Compound	Space group	Case	measured	Functional	Remark	Result
In3Al2P3Sb2	Cm	Si substituting for P (site 3 of 3), 1 in 9	-	GGA-PBEsol	-	substitutional energy 1.5 eV
Li2NiIn	F-43m	-	-	TPSS	-	electronic DOS in a window of about ±0.4 eV centered on the Fermi energy 0.457 states/eV per atom
niobium(IV) telluride (NbTe$_2$)	No. 194	2D form, 1-layer	bulk NbTe2 (C2/m): band gap 0 eV (a metal, no gap)	HSE06+D3(BJ)	-	calculated band gap E$_g$ 0.0 eV
α-ditantalum carbide	No. 164	Ge incorporated on the Ta sublattice, 1 in every 18 substituted	-	LDA	doubtful: it includes the strain energy of another functional's geometry	substitutional energy 3.1 eV
Sc$_2$Hf$_2$N$_3$(110) slab	No. 12	t$_{film}$ = 9.1 Å	-	r²SCAN	-	electron work function 3.6 eV
chalcopyrite zinc silicon diarsenide	No. 122	Ni incorporated on the Zn sublattice, 1 in every 8 substituted	-	GGA-PBEsol	-	substitutional energy 0.9 eV
IrSF	P3m1	sheet, 1 layer	-	SevenNet-l3i5+D3(BJ) (machine-learned potential)	-	formation energy -0.5 eV per atom
GaAlSb$_2$(100) slab	No. 31	t$_{film}$ = 4.3 Å	-	PET-OMat-S (machine-learned potential)	-	surface energy 0.4 J/m2
Mg$_3$Ru$_2$PtSn$_3$(10$\bar{1}$0) slab	No. 189	t$_{film}$ = 12.9 Å	-	HSE06	-	calculated band gap E$_g$ 0.0 eV
Cd$_4$ZnSeTe$_4$(010) slab	No. 8	t$_{film}$ = 4.5 Å	-	HSE06	-	valence band maximum below the vacuum level 6.0 eV
Ba$_2$Cu$_2$Cd$_2$S$_5$	No. 12	Ni incorporated on the Cu sublattice, 1 in every 6 substituted	-	optB88-vdW	-	cell spin magnetic moment 1 μB; largest local spin magnetic moment μ$_{spin}$ 0.685 μB
Sn$_5$GeSi$_2$C$_4$	No. 1	-	-	GGA-PBEsol	-	electronic DOS in a window of about ±0.4 eV centered on the Fermi energy 0.224 states/eV per atom; mixing energy relative to Ge$_3$SiC$_2$ and Sn$_3$SiC$_2$ in the Cm structure 27.65 meV/atom